Calculated properties

According to DFT (PBE), MnSiN2 (space group Pna21) has a calculated E_gap of 1.41 eV. As measured, it has a band gap of 3.5 eV (powder, diffuse reflectance).

At the PBE+D3 level, CdMgGa4O8 (space group F-43m) (+1% biaxial strain in the (001) plane) shows a calculated E_gap of 2.28 eV.

At the DFT (PBEsol) level, RuFeS4 (space group P2/m) (biaxial ε∥ = +0.5%, (010) plane) (remark: doubtful) shows a static k value of 24.8.

According to PET-MAD-S 1.6 (machine-learned potential), Zr3Sc (space group Pm-3m) (+2.25% shear strain between [110] and [001]) has an energy relative to the unstrained structure of 1.294 meV atom⁻¹ and a shear stress τ of 0.821 GPa.

According to PBE+U, Mg3Cr4O6F6 (space group I-43m) has a maximum spin magnetic moment on a single atom of 3.030 μ_B.

According to r2SCAN meta-GGA, Ba2LaTaO6 (space group R-3) (+4.5% biaxial strain in the (0001) plane) has an electron effective mass of 0.72 m_e.

According to PBE+D3(BJ), ordered Mg0.5Zn0.5O (space group P3m1) has a calculated E_gap of 1.83 eV. Measurements on Mg0.5Zn0.5O (alloy) find a band gap of 4.5 eV (film).

At the DFT (PBEsol) level, MgCdZn2O4 (space group Amm2) (+1.6% uniaxial strain along [010], other dimensions held) shows a directionally averaged hole effective mass (harmonic mean) of 0.469 m_e, an energy relative to the unstrained structure of 1.374 meV atom⁻¹ and a uniaxial stress (+ tensile, − compressive) of 2.326 GPa.

According to HSE03, Cd4PTe2Br (space group Pmm2) (+2.4% uniaxial deformation along [100]) has a calculated lowest direct band-gap energy E_dir of 0.965 eV.

At the DFT (PBEsol) level, fluorite-type Al2Cu (space group Fm-3m) (-3% biaxial strain in the (001) plane) shows a N(E) within ~0.2 eV of EF of 0.277 states/eV per atom, an average Fermi velocity of 11.04 10⁵ m/s, an energy relative to the unstrained structure of 17.12 meV atom⁻¹ and an average in-plane stress (σxx + σyy)/2 (tensile > 0) of -5.967 GPa.

According to r2SCAN meta-GGA, LaAgSb2 (space group P4/nmm) (remark: doubtful: it includes the strain energy of another functional's geometry) has a formation energy of -0.84 eV/atom.

According to MACE-MPA-0 (machine-learned potential), cubic CsHgCl3 (space group Pm-3m) (-0.75% uniaxial deformation along [110]) (remark: without LO-TO splitting) has a maximum zone-center phonon frequency (no LO-TO splitting) of 191 1/cm.

At the DFT (PBEsol) level, TiNbCo4Al2 (space group Pmm2) (-1% uniaxial strain along [001]) shows a V/N of 12.5 A^3/atom.

At the DFT (PBEsol) level, ZrZn2Ga (space group P4/mmm) shows a compression modulus of 115 GPa.

According to DFT (PBE), InGaAlAs3 (space group P3m1) (remark: doubtful) has a shear modulus (VRH average) of 30.03 GPa, an isotropic Young's modulus in the Voigt–Reuss–Hill (VRH) scheme of 76.49 GPa, a c11 of 98.86 GPa, a c12 of 41.81 GPa, a c13 of 27.90 GPa and a c33 of 114.2 GPa.

At the r2SCAN meta-GGA level, CsCl-type AuCd (biaxial ε∥ = +0.5%, (110) plane) shows a N(E) within ~0.2 eV of EF of 0.237 states/eV per atom, an average Fermi velocity of 15.79 10⁵ m/s, an energy relative to the unstrained structure of 0.373 meV atom⁻¹ and an average in-plane stress (σxx + σyy)/2 (tensile > 0) of 0.817 GPa.

According to DFT (PBEsol), CaHfTa2O8 (space group P2) (-2.4% uniaxial strain along [001]) (remark: doubtful) has a directionally averaged hole effective mass (harmonic mean) of 2.371 m_e.

At the DFT (PBEsol) level, alpha-lithium gallate (space group R-3m) shows a calculated lowest direct band-gap energy E_dir of 4.180 eV. As measured, LiGaO2 (Pna21) has a band gap of 5.2 eV.

At the GW (G0W0@PBE) level, BeBrCl (space group Pbam) (-3% uniaxial strain along [001], other dimensions held) shows a calculated E_gap of 8.11 eV.

According to r²SCAN+D3(BJ)-ATM, Bi3AlO6 (space group Imm2) (remark: doubtful: it includes the strain energy of another functional's geometry) has a formation energy of -1.64 eV/atom.

According to vdW-DF-cx, MnFeNi (space group I4mm) has a N(E) within ~0.4 eV of EF of 1.253 states/eV per atom and a maximum spin magnetic moment on a single atom of 2.000 μ_B.

At the r2SCAN meta-GGA level, Nb2VN3 (space group C2/m) (biaxial ε∥ = +1%, (001) plane) shows a unit cell dimension a of 12.14 Å, a b-axis lattice constant of 2.947 Å, a c lattice constant of 7.368 Å, a density of 7.619 g cm⁻³, an avg. NN distance rNN of 2.127 Å and a shortest Nb–neighbor distance in the first coordination shell of 2.095 Å.

According to DFT-LDA, ZrTiCoSi2 (space group I-4m2) has a net magnetic moment μ of 0.00 μB/atom.

According to DFT (PBE), WCr3O8 (space group Pm) has a net magnetic moment μ of 0.62 μB/atom.

According to r²SCAN+D4, ordered InP0.5As0.5 (space group P-4m2) has a calculated lowest direct band-gap energy E_dir of 0.587 eV.

According to CHGNet 0.3.0 (machine-learned potential), a sheet of ZrSnN2Cl2 (-2% biaxial strain in its plane) has an energy relative to the unstrained structure of 7.328 meV atom⁻¹ and a mean in-plane 2D stress (positive = tensile) of -3.345 N/m.

According to PET-MAD-S 1.6 (machine-learned potential), Ge2SiC (space group P-4m2) ((100)-plane biaxial strain: +2%, cell clamped out of plane) has an energy relative to the unstrained structure of 11.03 meV atom⁻¹ and an average in-plane stress (σxx + σyy)/2 (tensile > 0) of 5.134 GPa.

At the PBEsol0 level, Sr2GeMnO6 (space group P-3m1) (remark: not the ground state) shows a calculated E_gap of 4.66 eV.

According to MACE-MPA-0 (machine-learned potential), MoMnHgAl9 (space group P-6m2) has a compression modulus of 54 GPa.

At the DFT (PBE) level, delta-WN (space group P-6m2) (+2.4% biaxial strain in the (0001) plane) shows a N(E) within ~0.2 eV of EF of 0.524 states/eV per atom, an average Fermi velocity of 6.784 10⁵ m/s, an energy relative to the unstrained structure of 21.26 meV atom⁻¹ and an average in-plane stress (σxx + σyy)/2 (tensile > 0) of 13.70 GPa.

According to r2SCAN meta-GGA, Y3TlZnP4 (space group P-43m) (pressure: 3 GPa) has a calculated E_gap of 0.97 eV.

At the DFT (PBE) level, ZrGeO4 (space group P-4m2) (remark: doubtful: it includes the strain energy of another functional's geometry) shows a formation energy of -2.27 eV/atom.